Simulation summary

1. langasite-type Ca<sub>3</sub>Ga<sub>3</sub>TaSi<sub>2</sub>O<sub>14</sub>: vdW-DF-cx isotropic shear modulus 38.3 GPa, E (polycrystalline average) 103 GPa, isotropic transverse contraction ratio 0.341, C<sub>11</sub> 152 GPa, C<sub>12</sub> 75.9 GPa, C<sub>13</sub> 77.2 GPa; vs measured: C11 = 156.4 GPa (296 K, at constant electric field), C12 = 74.6 GPa (296 K, at constant electric field), C13 = 85.5 GPa (impedance and pulse-echo)
2. h-HoMnO<sub>3</sub>: revPBE C<sub>33</sub> 296 GPa, C<sub>44</sub> 87.1 GPa, C<sub>66</sub> 54.3 GPa
3. ZrSi2 [Cmcm]: PBE isotropic shear modulus 95.2 GPa, E (polycrystalline average) 228 GPa, isotropic transverse contraction ratio 0.198, C<sub>11</sub> 235 GPa, C<sub>12</sub> 76.5 GPa, C<sub>13</sub> 87.5 GPa; vs measured: Young's modulus = 234.8 GPa (orthorhombic), Poisson's ratio = 0.22
4. double perovskite Ba<sub>2</sub>ZnWO<sub>6</sub>: B3LYP cell length a 8.214 Å; vs measured: a = 8.118 Å (diffraction)
5. Ta3N5 [Cmcm]: SCAN formation energy per atom -1.21 eV atom⁻¹; vs measured: formation enthalpy = -1.101 eV/atom (powder, high-temperature oxide melt drop solution calorimetry)
6. orthorhombic KNb<sub>3</sub>O<sub>8</sub> [Cmcm, No. 63]: LAK cell length a 3.800 Å, length of lattice vector b 21.311 Å, lattice parameter c 9.012 Å; vs measured: a = 3.799, b = 21.16, c = 8.903 Å (diffraction, on the paper's own axes)
7. pyrite FeS<sub>2</sub> [Pa-3, No. 205]: optB86b-vdW incompressibility 165 GPa; vs measured: bulk modulus = 148 GPa (pyrite, 298 K, Drickamer press XRD compression)
8. hübnerite (MnWO4): revPBE (remark: without LO-TO splitting) highest optical phonon frequency at Γ 797 cm⁻¹; vs measured: highest zone-centre phonon = 885 cm⁻¹ (wolframite, 298 K, highest Raman-active mode, Ag; infrared modes not listed, Raman spectroscopy)
9. MnB4 [P21/c]: r2SCAN+rVV10 spin moment per Mn atom 0.73 μ_B
10. GdFeO3 [Pnma]: PBE+D3 (remark: the highest polar mode's) frequency of the q = 0 transverse optical mode 510 cm⁻¹
11. D022 NbAl3 [I4/mmm]: r2SCAN0 cell length a 3.816 Å, lattice parameter c 8.550 Å; vs measured: a = 3.841, c = 8.641 Å
12. Lu [P63/mmc]: revPBE+D3 isotropic shear modulus 36.0 GPa, E (polycrystalline average) 86.7 GPa, isotropic transverse contraction ratio 0.204, C<sub>11</sub> 99.0 GPa, C<sub>12</sub> 28.7 GPa, C<sub>13</sub> 20.6 GPa; vs measured: shear modulus = 27.1 GPa (hcp, 300 K), Young's modulus = 68.4 GPa (hcp, 300 K), Poisson's ratio = 0.261 (298 K), C11 = 86.23 GPa (single crystal, ultrasonic), C12 = 32 GPa (hcp, single crystal, 300 K), C13 = 28 GPa (single crystal, ultrasonic)
13. CsCl-type CsBr: MS2 cell length a 4.321 Å; vs measured: a = 4.29 Å (cubic CsCl type, quoted experimental value)
14. CoB [Pnma]: RPBE spin moment per Co atom 0.00 μ_B
15. orthorhombic Ba<sub>2</sub>TiGe<sub>2</sub>O<sub>8</sub> [Cmm2, No. 35]: BLYP formation energy per atom -2.55 eV atom⁻¹
16. CdCr<sub>2</sub>S<sub>4</sub> thiospinel: B3LYP ε(0) 10.8; vs measured: static permittivity = 9.79 (spinel, 300 K)
17. monoclinic Sb<sub>2</sub>O<sub>5</sub> [C2/c, No. 15]: r2SCAN+rVV10 E<sub>coh</sub> 4.33 eV atom⁻¹; vs measured: cohesive energy = 4.2 eV per atom
18. D022 TiAl3 [I4/mmm]: r2SCAN+D4 V/N 15.5 A^3/atom
19. Li2MoO4 [R-3], on the r2SCAN+rVV10 structure: r2SCAN (remark: of the electrons alone, at long wavelengths) refraction index 1.68, birefringence 0.00237
20. CsMnBr3 [P63/mmc]: PBE (remark: in its own antiferromagnetic order) magnetic moment 0.00 μB/atom
21. Cu2O(SO4) [C2/m]: vdW-DF3-opt2 cell length a 9.333 Å, length of lattice vector b 6.349 Å, lattice parameter c 7.654 Å, interaxial angle β 122.18 °; vs measured: a = 9.37, b = 6.319, c = 7.639 Å (on the paper's own axes)
22. iridarsenite (IrAs2) [P21/c]: BEEF-vdW formation energy per atom -0.39 eV atom⁻¹
23. tetragonal GdAg<sub>2</sub> [I4/mmm, No. 139]: PBEsol spin moment per Gd atom 6.99 μ_B
24. calcite-type GaBO<sub>3</sub> [R-3c, No. 167]: B3LYP V/N 8.8 A^3/atom; vs measured: volume = 8.53 Å³/atom (100 K, diffraction)